First-principles data

GaB5N4P2 [Amm2], P = 1.5 GPa; PBE+D3(BJ); longest P–X distance (X = first-shell neighbor): 1.794 Å; volumetric change: -4.023 %
ordered Ge0.875Si0.125 [P3m1]; GFN1-xTB (tight binding); K0: 69 GPa
PbZnCdGeO6 [R3]; GGA-PBEsol (remark: doubtful); reciprocal of the direction-averaged inverse hole effective mass: 2.523 m_e
intermetallic Ni3Fe [R-3m], ε_[0001] = -2.4%, uniaxial; GGA-PBE; density of states within about 0.2 eV of the Fermi energy: 1.194 states/eV per atom; avg. Fermi velocity vF: 2.711 10⁵ m/s; spin polarization near EF: -65.16 %; highest spin magnetic moment among all atomic sites: 2.434 Bohr magnetons; vs experiment: unstrained Ni3Fe (Cu3Au type (L1_2), Pm-3m): ordered moment = 2.97 μB (for Fe, 298 K, neutron diffraction and magnetization)
ZrScInC (zirconium scandium indium carbide) [P-6m2], under biaxial strain of -3% in the (10-10) plane, other dimensions fixed; r2SCAN meta-GGA; density of states within about 0.2 eV of the Fermi energy: 0.523 states/eV per atom; E_strain: 30.29 meV per atom; mean biaxial stress (tension positive): -9.240 GPa
Ca2Hf2SnCl5 (calcium hafnium tin chloride) [Immm]; SCAN; density of states within about 0.2 eV of the Fermi energy: 0.283 states/eV per atom
Pb2Fe3O5 (lead iron oxide) [P2/m]; r2SCAN meta-GGA; highest spin magnetic moment among all atomic sites: 3.590 Bohr magnetons
HfTi2NbSi8 (hafnium titanium niobium silicide) [Amm2]; r2SCAN meta-GGA; density of states within about 0.4 eV of the Fermi energy: 0.307 states/eV per atom
CdTe [P63/mmc]; PET-OMat-S (machine-learned potential); ΔEf: -0.33 eV atom⁻¹; vs experiment: CdTe (zincblende, F-43m): formation enthalpy = -100 kJ/mol, or -0.518 eV/atom
GeSn2Cu3O6 [Pmm2], P = 6 GPa; PBE+D3(BJ); cell parameter a: 3.158 Å; unit cell dimension b: 10.97 Å; c-axis lattice parameter: 4.289 Å; density: 6.671 g/cm3; average nearest-neighbor distance ⟨dNN⟩: 1.967 Å; Cu-site bond length averaged over the 4 nearest neighbours: 1.974 Å
Zn3S2Se [P3m1], (0001) in-plane biaxial strain of +1%; Stillinger-Weber (force field); volume: 21.0 Å3/atom
SiO2 [C2/c]; HSE06@PBE; computed Eg (direct): 7.406 eV; vs experiment: SiO2 (P42/mnm): optical gap = 8.75 eV (single crystal, 290 K, optical absorption threshold)
tetragonal FeTe [P4/nmm]; rev-vdW-DF2; density: 7.204 g/cm3; average nearest-neighbor distance ⟨dNN⟩: 2.566 Å; cell parameter a: 3.617 Å; c-axis lattice parameter: 6.463 Å; Te-site bond length averaged over the 4 nearest neighbours: 2.573 Å; vs experiment: density = 6.8 g/cm³, a = 3.821, c = 6.269 Å (tetragonal)
Nb3WO8 (niobium tungsten oxide) [Cmmm], (010) in-plane biaxial strain of -1%; GGA-PBEsol; volume: 11.3 Å3/atom
NbP (niobium phosphide) [Fm-3m]; DFT-LDA; ΔEf: -0.71 eV atom⁻¹
CoTlCrO4 (cobalt thallium chromium oxide) [Imma]; PBE+U; volume: 12.4 Å3/atom
ordered SnS0.5Te0.25Se0.25 [Pm]; GGA-PBE (remark: doubtful: it includes the strain energy of another functional's geometry); ΔEf: -0.37 eV atom⁻¹
intermetallic PrYAl4 [F-43m]; GGA-PBE; net spin moment: 0.43 μ_B/atom
CrReO6 (chromium rhenium oxide) [P4mm], using the CrMoO6 cell parameters; GGA-PBEsol; average nearest-neighbor distance ⟨dNN⟩: 1.730 Å; Re-site bond length averaged over the 5 nearest neighbours: 1.825 Å
PtPdVSi [Pmc21]; GGA-PBEsol; net spin moment: 0.30 μ_B/atom
AlIn3Bi4 [P-43m]; SevenNet-l3i5 (machine-learned potential) (remark: without LO-TO splitting); top zone-centre optical mode: 182 1/cm
Cd2HgSTe2 [P3m1]; PET-MAD-S 1.6 (machine-learned potential) (remark: without LO-TO splitting); top zone-centre optical mode: 242 1/cm
intermetallic RuRhCo2Al4 [Pmm2]; PET-OMat-S (machine-learned potential); shear modulus (VRH average): 109.5 GPa; VRH Young's modulus: 273.9 GPa
SnHfSrPbO6 [Pmmm], P = 3 GPa; GGA-PBE; cell parameter a: 4.130 Å; unit cell dimension b: 5.793 Å; c-axis lattice parameter: 5.802 Å; density: 8.230 g/cm3; average nearest-neighbor distance ⟨dNN⟩: 2.218 Å; smallest first-neighbour distance of oxygen: 2.042 Å